Simulation summary

Q: What does hybrid DFT (HSE06) give for a neutral C-on-Si antisite (site 6 of 10) in GeSi13C2 [Cm] (32-atom cell, from the pure elements) (remark: doubtful: it includes the strain energy of another functional's geometry)?
A: The E_f is 1.28 eV.

Q: What does DFT-PBEsol give for Ni7Cu2 [P-31m, #162]?
A: The net magnetic moment μ is 0.39 μ_B/atom.

Q: What does HSEsol give for AuCuSn2(10-10) surface [P-3m1, #164] (thickness t = 3.7 Å)?
A: The workfunction is 4.49 eV.

Task: estimate the WC result for L10 CoNi.
Answer: DOS within ~0.2 eV of EF 1.082 states/eV per atom, ⟨vF⟩ 3.434 10⁵ m/s, spin polarization near EF -72.84 % and max. atomic spin moment ms 1.669 Bohr magnetons
Experimentally, CoNi (alloy, Fm-3m) has an ordered moment of 1.8 μB (for Co, neutron diffuse scattering).

Q: What does optB86b-vdW give for RhPd4Pt4 [Cm] (remark: doubtful: it includes the strain energy of another functional's geometry)?
A: The mixing enthalpy with respect to I4/mmm RhPt8 and I4/mmm RhPd8 is -21.23 meV/atom.

Task: estimate the SevenNet-0 (machine-learned potential) result for Ti3MoGa2 [P4/mmm].
Answer: bulk modulus B0 128 GPa

Task: estimate the PBEsol+DMFT result for a neutral vacancy on the aluminum sublattice (V_Al) in TiFe2Al [Fm-3m, #225] (32-site supercell).
Answer: largest lasting magnetic moment of any d shell in the paramagnetic regime 0.911 Bohr magnetons and highest instantaneous on-site magnetic moment of the d electrons 1.908 Bohr magnetons

Q: What does DFT (r2SCAN) give for the (100) face of VO2 (vanadium dioxide) [I4/m, #87] (thickness t = 5.0 Å)?
A: The net magnetic moment μ is 0.33 μ_B/atom.

Task: estimate the hybrid DFT (HSE06) result for CaLa2AgAu5 [Amm2].
Answer: V/N 24.3 Å^3/atom

Task: estimate the DFT (r2SCAN) result for La8AgGa2(100) surface [C2/m, #12] (thickness t = 18.1 Å).
Answer: DOS within ~0.2 eV of EF 1.130 states/eV per atom

Task: estimate the PET-OMat-S (machine-learned potential) result for the (10-10) surface of NiAuIn2 [P-3m1] (3.6 Å film).
Answer: surface energy 0.68 J/m2

Task: estimate the DFT-PBEsol result for the (100) surface of CaMnSb2 [P4/nmm] (4.3 Å film) (remark: not the ground state).
Answer: average nearest-neighbor distance 2.788 angstrom, slab thickness between the outermost nuclei 3.800 angstrom and shortest interatomic distance d_min 2.575 angstrom

Q: What does vdW-DF2 give for B11 TiAg?
A: The DOS within ~0.4 eV of EF is 0.702 states/eV per atom.

Q: What does DFT (LDA) give for Mg3YCu3(0001) surface [P63/m, #176] (thickness t = 6.5 Å) (remark: doubtful: it includes the strain energy of another functional's geometry)?
A: The surface energy is 1.37 J/m2.

Task: estimate the DFT (r2SCAN) result for silicon incorporated on the germanium sublattice (Si_Ge) (site 2 of 2) in Sn2Ge4Te7 [R-3m, #166] (sublattice concentration 1/16).
Answer: DOS within ~0.4 eV of EF 0.404 states/eV per atom

Task: estimate the hybrid DFT (HSE06) result for a film with its surfaces parallel to the (001) planes of CmAs (around 12 Å in thickness).
Answer: workfunction 3.90 eV

Q: What does DFT-PBEsol give for Mg3Y3Hg3TlIn2 [Imm2, #44]?
A: The volumetric mass density is 8.262 g/cm3, the average nearest-neighbor distance is 3.083 angstrom, the lattice parameter a is 5.069 angstrom, the cell length b is 15.17 angstrom, the length of lattice vector c is 7.187 angstrom and the mean bond length at the Tl site for 8-fold coordination is 3.102 angstrom.

Task: estimate the PET-MAD-S 1.6 (machine-learned potential) result for CsRbAuP(010) surface [Ama2, #40] (thickness t = 7.6 Å).
Answer: surface energy 0.33 J/m2

Q: What does DFT-PBEsol give for AgAl3(100) surface [Pmmn, #59] (thickness t = 5.8 Å)?
A: The DOS within ~0.2 eV of EF is 0.301 states/eV per atom.

Task: estimate the vdW-DF2 result for V2SeS3H2 [Pm, #6].
Answer: formation energy -0.55 eV atom⁻¹

Task: estimate the PBEsol+D3 result for Mg2Cd2ZnS5 [Cm, #8] (remark: doubtful: it includes the strain energy of another functional's geometry).
Answer: formation energy -1.05 eV atom⁻¹

Task: estimate the PET-OMAD-S (machine-learned potential) result for Cu5Hg2Ga [Fmmm, #69] (remark: doubtful).
Answer: V/N 13.9 Å^3/atom

Q: What does DFT-PBEsol give for phosphorus incorporated on the antimony sublattice (P_Sb) in Ga4GeSb2Te [I-42m, #121] (sublattice concentration 1/10)?
A: The substitution energy is -0.39 eV.

Q: What does DFT (r2SCAN) give for Co7CuAg2 [Amm2, #38]?
A: The volumetric mass density is 9.150 g/cm3, the average nearest-neighbor distance is 2.459 angstrom, the lattice parameter a is 4.021 angstrom, the cell length b is 2.627 angstrom, the length of lattice vector c is 23.77 angstrom and the mean bond length at the Ag site for 10-fold coordination is 2.738 angstrom.

Q: What does HSE12s give for neutral antisite indium on the yttrium sublattice (In_Y) (14-fold site) in Y6RhIn2 [P-62m, #189] (27-site supercell)?
A: The DOS within ~0.4 eV of EF is 0.918 states/eV per atom.

Q: What does optPBE-vdW give for Ti2AlO5(001) surface [Cmcm, #63] (thickness t = 4.8 Å)?
A: The theoretical band-gap energy is 0.00 eV.

Task: estimate the optPBE-vdW result for a neutral native calcium interstitial (Ca_i) in Ca2Rh3AlSi4 [P-4m2, #115] (30-atom cell, chemical potentials of the pure elements) (remark: doubtful: it includes the strain energy of another functional's geometry).
Answer: E_f 3.62 eV

Q: What does HISS give for Fe4ZnGa(110) surface [C2/m, #12] (thickness t = 10.5 Å) (remark: doubtful: it includes the strain energy of another functional's geometry)?
A: The surface energy is 1.52 J/m2.

Task: estimate the PBEsol+DMFT result for silver incorporated on the ruthenium sublattice (Ag_Ru) (site 2 of 3) in Ru5Ni3 [P-6m2, #187] (doped with 5% silver).
Answer: largest lasting magnetic moment of any d shell in the paramagnetic regime 0.194 Bohr magnetons and highest instantaneous on-site magnetic moment of the d electrons 1.586 Bohr magnetons

Task: estimate the SevenNet-0 (machine-learned potential) result for NbPtCu2Ni2 [Imm2].
Answer: V/N 12.8 Å^3/atom

Task: estimate the HSE12s result for Rh2ZnSn4(10-11) surface [R-3m, #166] (thickness t = 7.4 Å) (remark: doubtful: it includes the strain energy of another functional's geometry).
Answer: surface energy 0.85 J/m2

Q: What does DFT-PBEsol give for neutral antisite vanadium on the tungsten sublattice in V3W [P4/mmm, #123] (32-site supercell)?
A: The DOS within ~0.4 eV of EF is 1.351 states/eV per atom.